DFT results

Within LAK, β-tin Si (space group I4_1/amd) (+2% (001) biaxial strain) is found to have an average volume per atom of 15.3 Å³ per atom. In the lab, unstrained Si (Fd-3m) shows a volume of 20.02 Å³/atom (diffraction).
Within SCAN, Li2BaTa2O7 (space group I4/mmm) (-0.75% axial strain in the [110] direction) is found to have a hole conductivity effective mass (directional harmonic mean) of 1.446 mₑ.
Within PET-OMAD-S (machine-learned potential), GaNbC2 (space group P6_3mc) (remark: without LO-TO splitting) is found to have a highest phonon wavenumber at q = 0 (without LO–TO splitting) of 769 cm⁻¹.
Ga4C3 (space group R-3m) was studied in DFT (PBE), where its unit cell dimension a equals 3.402 Å, its unit cell dimension c equals 26.66 Å, its calculated density equals 5.872 g/cc and its average nearest-neighbor distance equals 2.027 Å.
Within DFT (PBEsol), PdIrGe (space group P6_3/mmc) (P = 16 GPa) is found to have a unit cell dimension a of 4.154 Å, a unit cell dimension c of 5.414 Å, a calculated density of 15.24 g/cc, an average nearest-neighbor distance of 2.501 Å, a shortest Pd nearest-neighbour distance of 2.399 Å and a maximum distance from Pd to its first-shell neighbors of 2.399 Å.
Cu3TeS3Cl (space group R3m) was studied in WC, where its electron effective mass m* equals 0.58 mₑ.
Within DFT-LDA, HgGeN2 (space group P-6m2) (fixed HgSiN2 cell) (remark: doubtful) is found to have a total density of states (TDOS) at E_F of 0.430 states/eV per atom.
Within DFT (PBE), Ti4CN3 (space group Cmmm) (+0.8% uniaxial strain along [001]) is found to have an average volume per atom of 9.8 Å³ per atom.
Sr2HfSnO6 (space group P4/mmm) was studied in DFT-LDA, where its computed smallest valence-to-conduction band gap at the same k-point equals 2.933 eV.
CaMg2PBi (space group P3m1) (+1.2% biaxial strain in the (11-20) plane) was studied in PBE0@PBE, where its computed bandgap energy equals 1.75 eV.
Within DFT (PBEsol), Ba3Sr3Mn2N6 (space group P-6) is found to have a computed bandgap energy of 0.00 eV.
Within DFT (PBE), Si2ZrTiO8 (space group Pmm2) is found to have a computed bandgap energy of 2.83 eV.
Within optB86b-vdW, rock-salt TiN (space group Fm-3m) (+2.25% biaxial strain in the (001) plane) (remark: without LO-TO splitting) is found to have a highest phonon wavenumber at q = 0 (without LO–TO splitting) of 546 cm⁻¹.
Mg2GaAl3O8 (space group Cm) (+0.75% axial strain in the [010] direction) was studied in DFT (PBEsol), where its average volume per atom equals 10.1 Å³ per atom.
Within DFT-LDA, NiFe (space group Pm-3m) (remark: doubtful: it includes the strain energy of another functional's geometry) is found to have an energy difference ΔE with respect to the P4/nmm phase of 137.7 meV atom⁻¹.
Within DFT-LDA, Cr2Ti2C3Si (space group P3m1) is found to have a calculated density of 5.461 g/cc, an average nearest-neighbor distance of 2.087 Å, a unit cell dimension a of 2.931 Å, a unit cell dimension c of 21.56 Å and a mean distance between the Ti site and its first-shell neighbors of 2.072 Å.
PdAu2Sn2Sb (space group P-4m2) was studied in PET-MAD-S 1.6 (machine-learned potential) (remark: without LO-TO splitting), where its highest phonon wavenumber at q = 0 (without LO–TO splitting) equals 147 cm⁻¹.
Within DFT (PBE), CuPt-type Ga2AsSb (P = 4.5 GPa) is found to have an average volume per atom of 25.1 Å³ per atom.
Ta10Ge3Si3 (space group Fmm2) (+2.4% uniaxial strain along [100]) was studied in DFT-LDA, where its density of states within about 0.4 eV of the Fermi energy equals 0.385 states/eV per atom.
Within DFT-LDA, Ta2Nb2AsBi3 (space group C2) (-1% (001) biaxial strain) is found to have a maximum distance from Bi to its first-shell neighbors of 2.879 Å and a (001) out-of-plane strain of 0.432 %.
wurtzite GaP was studied in PBE0@PBE, where its computed smallest valence-to-conduction band gap at the same k-point equals 2.695 eV. When GaP (P63mc) is measured, the band gap is 2.19 eV (nanostructure, film, 10 K, photoluminescence excitation).
YHF (space group F-43m) (at 4 GPa) was studied in r2SCAN meta-GGA, where its density of states within about 0.2 eV of the Fermi energy equals 0.372 states/eV per atom and its average v_F equals 4.730 10⁵ m/s.
Within DFT (PBE), rutile-type ZrO2 (+2.4% (001) biaxial strain) (remark: without LO-TO splitting) is found to have a highest phonon wavenumber at q = 0 (without LO–TO splitting) of 711 cm⁻¹. Measurements on unstrained ZrO2 (monoclinic, P21/c) find a highest zone-centre phonon of 757 cm⁻¹ (highest Raman-active mode, Raman spectroscopy).
Within DFT (PBEsol), Si2N2O (space group Cmc2_1) is found to have a hole conductivity effective mass (directional harmonic mean) of 2.354 mₑ.
GeCPb6 (space group Cm) was studied in PET-OMat-S (machine-learned potential), where its lowest q = 0 optical phonon frequency ν_opt (minus sign if imaginary) equals 24.37 cm⁻¹.
Bi6TeSe5 (space group P3m1) (-0.5% (0001) biaxial strain) was studied in PBE+D3(BJ), where its E_strain equals 0.374 meV atom⁻¹ and its average in-plane stress (tensile positive) equals -0.394 GPa.
Within SevenNet-l3i5 (machine-learned potential), Ba5OSe4 (space group I4/mmm) (remark: without LO-TO splitting) is found to have a highest phonon wavenumber at q = 0 (without LO–TO splitting) of 252 cm⁻¹.
K2PtC2 (space group P-3m1) was studied in HSE06@PBE, where its computed smallest valence-to-conduction band gap at the same k-point equals 1.695 eV.
Li2TaSbO6 (space group P4/m) was studied in SevenNet-l3i5 (machine-learned potential) (remark: without LO-TO splitting), where its highest phonon wavenumber at q = 0 (without LO–TO splitting) equals 831 cm⁻¹.
PtS (space group P4_2/mmc) (+5.4% [110]/[001] shear strain) was studied in PET-OMAD-S (machine-learned potential), where its E_strain equals 3.857 meV atom⁻¹ and its shearing stress (τ) equals 1.135 GPa.
SnSi3O8 (space group C2) (-2% biaxial strain in the (001) plane) was studied in PET-OMat-S (machine-learned potential), where its average volume per atom equals 15.7 Å³ per atom.
Within DFT (PBEsol), NaAuBr2 (space group R-3m) (fixed AgAuBr2 cell) is found to have an electron effective mass m* of 0.23 mₑ.